DFT results

[GGA-PBEsol] GaZn₂Ag in R3m: lattice constant a = 2.902 Å, lattice constant c = 25.60 Å, density = 8.229 g/cm³, mean distance to the nearest neighbour = 2.710 Å, shortest distance between two atoms = 2.707 Å
[GGA-PBEsol] Pd₃CaSr₂Sb₄ in P-4m2, neutral Sb vacancy defect (Vac_Sb) (site 1 of 3), 30-atom supercell, elemental reference states: formation energy = 1.31 eV
[r²SCAN] Ba6Ni5O15 in R32, Se substituting for Ni (site 2 of 3), 1 in 5: lattice constant a = 9.990 Å, lattice constant c = 12.96 Å, mean distance from the doped site to its 6 nearest neighbours = 1.824 Å, change in volume per atom = 3.073 %
[optPBE-vdW] (11-20)-oriented Sn₆CuAu₅ surface in P-31m, 7.4 Å thick film (remark: doubtful): density of states within about 0.2 eV of the Fermi level = 0.561 states/eV per atom
[HSE06+D3(BJ)] VMo₃S₆Se₂ in P3m1, neutral Mo vacancy defect (Va_Mo) (site 2 of 3), calculated in a cell of 36 atoms: density of states within about 0.4 eV of the Fermi level = 0.137 states/eV per atom, spin polarisation near the Fermi level = 36.43 %, net spin moment of the cell = 3.016 μB, largest spin moment on one atom = 1.196 μB
[HSE] MgScRhPd in F-43m, (110) surface, 8.9 Å film (remark: doubtful: it includes the strain energy of another functional's geometry): surface energy = 1.44 J/m2
[rVV10] MgCd2SnO4 in Amm2, neutral Mg-on-Cd antisite, 32-atom cell, from the pure elements (remark: doubtful: a label or description may not fit the structure that was computed): formation energy = -3.01 eV
[GGA-PBEsol] Al₄Fe₃Mn₂, thin film exposing the (10-10) face, ~14 Å thick, indexed on the ordered crystal's axes, outermost Al replaced by In: magnetic moment = 0.97 μB/atom
[AM05] La8Ge5Te in I-4: density of states within about 0.4 eV of the Fermi level = 0.723 states/eV per atom
[rVV10] TaSe₂ in C2/m: volume = 23.0 Å³/atom [lab value: TaSe2 (P63/mmc): volume = 21.67 Å³/atom (diffraction)]
[HSE] InIr₄Se₈ in F-43m (remark: doubtful: it includes the strain energy of another functional's geometry): formation energy = -0.47 eV/atom
[r2SCAN+rVV10] (11-20)-oriented PdPtSrO₆ surface in P312, 7.8 Å thick film: density of states within about 0.2 eV of the Fermi level = 0.908 states/eV per atom